Computed values

DSH run on PbSiO4 [F-43m], on the lattice of SnSiO4 finished: calculated smallest direct gap = 7.163 eV
rev-vdW-DF2 run on Mn1 O8 Pb3 [No. 166] finished: volume = 13.2 Å³ per atom
DFT-r2SCAN run on As4 B2 In3 Sb1 [No. 44], -3.6% strain along the [100] axis, no transverse cell relaxation finished: density of states within about 0.2 eV of the Fermi level = 0.121 states/eV per atom, uniaxial stress, positive in tension = -3.647 GPa
DFT-PBEsol run on CrHfCN [Fdd2] (remark: doubtful: it relaxed to a cell whose proportions differ from the given one's by over 8%) finished: volume = 10.4 Å³ per atom
PET-OMAD-S (machine-learned potential) run on ordered Hg0.75Cd0.25S [No. 38] finished: energy of formation = -0.30 eV per atom
DFT-r2SCAN run on Al1 Cu2 Ti1 [No. 221] finished: net moment = 0.24 μB per atom
DFT-r2SCAN run on Mg2 N3 P1 [No. 36], uniaxial [010] strain of -1.2% finished: volume = 10.7 Å³ per atom [experiment: unstrained Mg2 N3 P1 (Cmc21): volume 10.87 Å³/atom (diffraction)]
DFT-HSE06 run on MgHg2ZnTe4 [R3m], R3m order with 10% unlike pairs finished: energy of formation = -0.54 eV per atom
HLE16 run on CuMoO4 [Cmcm] finished: mean electron mass = 4.12 electron masses
vdW-DF2 run on FrCrF6 [R-3m], no spin (remark: doubtful: the average over energy may be far from the value at the Fermi level itself, and can even change the other way) finished: density of states within about 0.4 eV of the Fermi level = 1.029 states/eV per atom
DFT-HSE06 run on Ag5 As1 Sc1 [No. 123] finished: volume = 19.7 Å³ per atom
DFT-PBEsol run on body-centered cubic elemental silicon [No. 229] finished: volume = 14.3 Å³ per atom [experiment: Si (Fd-3m): volume 20.02 Å³/atom (298 K, diffraction)]
MACE-MPA-0 (machine-learned potential) run on Al2 Ga6 Sc1 [No. 191] (remark: doubtful: it relaxed to a cell whose proportions differ from the given one's by over 8%) finished: shear modulus (Hill average) = 8.61 GPa, Young's modulus (Hill average) = 24.72 GPa, elastic constant C11 = 80.05 GPa, elastic constant C12 = 76.60 GPa, elastic constant C13 = 44.97 GPa, elastic constant C33 = 88.49 GPa
DFT-HSE06 run on Al2 Ba1 Hf2 O8 [No. 147], in the unit cell of BaAl2Ti2O8 finished: mean electron mass = 0.50 electron masses
DFT-HSE06 run on Cd1 Cs1 Mg3 P3 [No. 25] finished: calculated smallest direct gap = 2.209 eV
MACE-MPA-0 (machine-learned potential) run on Ag1 Eu1 F1 Te1 [No. 129], +3% strain along the [110] axis, no transverse cell relaxation finished: energy relative to the unstrained cell = 4.932 meV/atom, uniaxial stress, positive in tension = 2.162 GPa
DFT-r2SCAN run on selenium(VI) oxide [No. 63], at 1 GPa (remark: doubtful) finished: hole mass (harmonic mean over directions) = 3.229 m_e
DFT-PBEsol run on Ti3Cu4 [I4/mmm], +2.4% biaxial strain in the (001) plane, other dimensions held finished: calculated band gap = 0.00 eV
DFT (LDA) run on Ca2 H2 O3 [No. 164], +1.6% strain along the [11-20] axis, no transverse cell relaxation (remark: doubtful) finished: hole mass (harmonic mean over directions) = 1.413 m_e
MACE-MPA-0 (machine-learned potential) run on AgAuNiSn [P3m1] (remark: without LO-TO splitting) finished: top optical phonon = 203 cm⁻¹
DFT-PBEsol run on Sc2PSe [Pmmn] finished: volume = 18.9 Å³ per atom
DFT-r2SCAN run on CeNiSi [P63/mmc] (remark: doubtful: differences from other cells or methods may come from unequal k-meshes, smearings or other settings) finished: reflectance at 589 nm = 56.98 %, refractive index at 589 nm = 2.802, extinction coefficient at 589 nm = 3.405
DFT-r2SCAN run on Ag1 Ba4 Cu1 In2 O8 [No. 139] finished: calculated band gap = 0.00 eV
PET-OMat-S (machine-learned potential) run on Ti2IrPtNi2Tl2 [P-4m2] (remark: without LO-TO splitting) finished: top optical phonon = 249 cm⁻¹
r2SCAN+rVV10 run on Fe1 Mg6 O2 S6 [No. 139] finished: largest spin moment on one atom = 2.074 μB
B3LYP run on C4 O2 Se4 [No. 14] finished: calculated smallest direct gap = 3.894 eV
DFT-r2SCAN run on Ti3Mo5 [P4/mmm], +1.2% biaxial strain in the (110) plane finished: density of states within about 0.2 eV of the Fermi level = 1.054 states/eV per atom, energy relative to the unstrained cell = 3.340 meV/atom, mean in-plane stress, positive in tension = 2.621 GPa
DFT-r2SCAN run on barium hexafluoroiridate(IV) [No. 166], uniaxial [11-20] strain of +1.5% (remark: doubtful) finished: energy relative to the unstrained cell = 0.397 meV/atom
DFT-r2SCAN run on Cu6 Ge1 Sc2 [No. 12], uniaxial [100] strain of +1.5% finished: lattice constant a = 8.663 Å, lattice constant b = 5.239 Å, lattice constant c = 5.795 Å, density = 6.955 g/cm³, mean distance to the nearest neighbour = 2.451 Å, shortest distance from Sc to its first shell of neighbours = 2.762 Å
r2SCAN+rVV10 run on Zr2Pt2Te3Se5 [Pm], +1.6% uniaxial strain along [010], other dimensions held finished: density of states within about 0.4 eV of the Fermi level = 0.186 states/eV per atom, energy relative to the unstrained cell = 2.401 meV/atom, uniaxial stress, positive in tension = 1.909 GPa
B1WC run on elemental nitrogen [No. 63], at 3 GPa finished: calculated smallest direct gap = 8.546 eV [experiment: N2 (Pa-3): optical gap 8.5 eV (film, 6 K, VUV absorption)]
DFT (LDA) run on SiPtGe [Pnma], on the lattice of SiCoGe finished: density of states within about 0.4 eV of the Fermi level = 0.219 states/eV per atom